DFT results

| Compound | Space group | Case | Functional | Remark | Calculated lowest direct band-gap energy E$_{dir}$ [eV] | experiment |
|---|---|---|---|---|---|---|
| tetragonal BaTiO$_3$ | P4mm, tetragonal | - | DFT (r2SCAN) | - | 2.706 | smallest direct gap 3.05 eV (tetragonal, single crystal, 298 K, from k^2 extrapolation, optical absorption edge) |
| Cd$_6$S$_2$Se$_3$Te | P31m, trigonal | uniaxially strained by -1.2% along [0001] | DFT (LDA) | - | 0.621 | - |
| SrZnOTe | Cmcm, orthorhombic | - | HSE06@PBE | - | 2.235 | - |
| ellisite (Tl3AsS3) | R3m | - | HSE06@PBE | - | 1.674 | - |
| HfZr3O8 | P-4m2 | -3% uniaxial strain along [110], other dimensions held | GW (G0W0@PBE) | - | 5.710 | - |
| Sc$_2$CS | P3m1, trigonal | - | revPBE | - | 1.382 | - |
| Pb$_3$F$_5$I | Cmc2$_1$, orthorhombic | - | hybrid DFT (HSE06) | - | 4.617 | - |
| PbFCl | P4/nmm | on the lattice of BaFCl | GLLB-SC | - | 5.989 | unstrained PbFCl (P4/nmm): optical gap 4.59 eV (single crystal, transmission edge) |
| ScInGa2O6 | P-3m1 | - | GLLB-SC | - | 4.436 | - |
| Hf$_3$GeO$_8$ | Cmmm, orthorhombic | - | hybrid DFT (HSE06) | - | 2.863 | - |
| AgNbO$_3$ | R-3, rhombohedral | - | SCAN | - | 2.611 | AgNbO3 (Pbcm): optical gap 2.8 eV (roughly, at an unstated temperature, by optical absorption, on a polycrystal) |
| HfSe$_2$ | P6$_3$/mmc, hexagonal | - | optB88-vdW | doubtful: the gap is so narrow that the bands may be crossed or inverted | 0.878 | HfSe2 (1T, P-3m1): smallest direct gap 2.02 eV (reflectivity) |
| BaPbTi2O6 | Pmm2 | +1.5% shear strain between [001] and [010] | PW91 | - | 2.176 | - |
| MgZnPI | P3m1, trigonal | -0.8% biaxial strain parallel to (0001) | hybrid DFT (HSE06) | - | 1.759 | - |
| SrPdF4 | I4/mcm | - | DFT (PBEsol) | - | 1.028 | - |
| SnGeSi$_2$O$_8$ | C2, monoclinic | - | DFT (PBE) | - | 3.310 | - |
| SnS | Pnma | - | GW (G0W0@PBE) | - | 1.090 | smallest direct gap 1.3 eV (orthorhombic) |
| MgSn$_5$O$_6$ | P4mm, tetragonal | - | DFT (LDA) | - | 1.454 | - |
| MgZnTe$_2$ | R3m, rhombohedral | - | DFT (PBE) | - | 1.257 | - |
| SbGaS2Te | Imm2 | at 2 GPa | PBE0 | - | 1.011 | - |
| TiGeSi$_2$O$_8$ | Immm, orthorhombic | +1% biaxial strain parallel to (100) | hybrid DFT (HSE06) | - | 3.451 | - |
| Hg2ClI | I4mm | +2% uniaxial strain along [110] | r2SCAN+D3(BJ) | - | 2.832 | - |
| NbOCl$_3$ | P-42$_1$m, tetragonal | - | HSE06@PBE | - | 4.584 | - |
| Mo$_4$SSe$_6$Te | Pm, monoclinic | uniaxially strained by +1.5% along [010] | HSE06@PBE | - | 1.459 | - |